Calculated properties

| crystal | space group | system | method | remark | result | measured |
|---|---|---|---|---|---|---|
| Nb$_2$CN | #164 | - | MACE-MPA-0 (machine-learned potential) | - | volume 11.1 Å³ per atom | - |
| Ta$_2$W$_3$N$_5$ | #38 | +1% biaxial strain parallel to (001) | r2SCAN | - | lattice constant a 2.917 Å; lattice constant b 2.918 Å; lattice constant c 24.93 Å; density 15.39 g/cm³; mean distance to the nearest neighbour 2.209 Å; shortest distance from N to its first shell of neighbours 2.188 Å | - |
| 2H-germanium carbide | - | - | GAM | - | energy relative to the R3m structure 4.48 meV/atom | - |
| VCo$_4$Ga$_3$ | #63 | - | PBEsol | - | net moment 0.26 μB per atom | - |
| InCoGaF$_6$ | #5 | - | PET-OMat-S (machine-learned potential) | - | volume 16.7 Å³ per atom | - |
| hafnium germanate | #65 | - | MACE-MPA-0 (machine-learned potential) | - | bulk modulus 195 GPa | HfGeO4 (I41/a): bulk modulus = 242 GPa (high-pressure angle-dispersive powder X-ray diffraction) |
| CrFe$_2$Cu | #139 | - | PBEsol+SOC | doubtful | net moment 0.57 μB per atom | - |
| Ag$_2$TeI$_6$ | #148 | - | rVV10 | - | bulk modulus 22 GPa | - |
| LaTiNO$_2$ | #51 | - | LAK | - | hole mass (harmonic mean over directions) 0.543 m_e | - |
| WAlO$_4$ | #65 | - | PBEsol | - | elastic Debye temperature 667.4 K | - |
| C$_5$H$_3$BrN$_2$Te$_2$ | #1 | P = 4 GPa | r2SCAN+D3(BJ)-ATM | - | hole mass (harmonic mean over directions) 0.414 m_e | - |
| CrNi$_6$As | #123 | - | r2SCAN | doubtful | net moment 0.72 μB per atom | - |
| Ta5VRhNi | P1 | P1 order with 50% unlike pairs | HISS | - | calculated band gap 0.00 eV | - |
| WRu$_5$Si$_4$ | #123 | - | SevenNet-0 (machine-learned potential) | - | energy of formation -0.47 eV per atom | - |
| Ag$_2$Au$_6$InSb | #5 | - | AM05 | - | density of states within about 0.2 eV of the Fermi level 0.260 states/eV per atom | - |
| Ca$_4$AgSnN$_2$ | #38 | uniaxially strained by +2.4% along [001], zero transverse strain | PET-OMAD-S (machine-learned potential) | - | energy relative to the unstrained cell 2.678 meV/atom; uniaxial stress, positive in tension 1.647 GPa | - |
| cesium tetrafluoroantimonate(III) | #5 | - | PBEsol | - | elastic Debye temperature 131.1 K | - |
| PtHg$_5$ | #189 | - | BEEF-vdW | - | calculated band gap 0.00 eV | - |
| InGa3Al2N6 | C222 | -1% biaxial strain in the (001) plane | LDA | - | energy relative to the unstrained cell 1.840 meV/atom; mean in-plane stress, positive in tension -2.606 GPa | - |
| LaMnSiN | #129 | ferromagnetic order | PBEsol | - | net moment 0.32 μB per atom | - |
| Ta$_3$Nb$_7$ | #12 | - | PBEsol | - | bulk modulus 190 GPa | - |
| V$_3$B$_2$ | #127 | +0.8% biaxial strain parallel to (001) | SCAN | - | density of states within about 0.2 eV of the Fermi level 0.365 states/eV per atom | - |
| C$_8$H$_{16}$N$_2$O$_8$S$_2$ | #2 | P = 4 GPa | r2SCAN+D3(BJ) | without LO-TO splitting | top optical phonon 3399 cm⁻¹ | - |
| Hf3B4 | Immm | at 10 GPa | PBEsol | doubtful: the average over energy may be far from the value at the Fermi level itself, and can even change the other way | density of states within about 0.2 eV of the Fermi level 0.380 states/eV per atom | - |
| matlockite-type gadolinium oxychloride | - | uniaxially strained by -3% along [001] | GAM | - | volume 18.3 Å³ per atom | - |
| Ge3Sc2Se3Te3 | R3m | +3.6% biaxial strain in the (0001) plane, other dimensions held | LDA | - | calculated band gap 0.00 eV | - |
| CaZn2As2 | P4/nmm | - | r2SCAN | - | volume 20.4 Å³ per atom | CaZn2As2 (P-3m1): volume = 21.03 Å³/atom (diffraction) |
| In$_2$GeF$_4$ | #139 | - | r2SCAN+rVV10 | - | calculated smallest direct gap 1.921 eV | - |
| MnOs6Ga | P-6m2 | - | LDA | - | density of states within about 0.2 eV of the Fermi level 1.020 states/eV per atom; shear modulus (Hill average) 152.3 GPa; Young's modulus (Hill average) 403.0 GPa; elastic constant C11 582.9 GPa; elastic constant C12 281.7 GPa; elastic constant C13 251.5 GPa | - |
| Sr$_2$InBi$_5$ | #65 | - | r2SCAN+SOC | - | energy of formation -0.49 eV per atom | - |
| HfRh$_4$Ag$_2$Si | #123 | - | PBEsol | without LO-TO splitting | top optical phonon 267 cm⁻¹ | - |
| Te2Se | P63mc | - | LDA | - | hole mass (harmonic mean over directions) 0.294 m_e | - |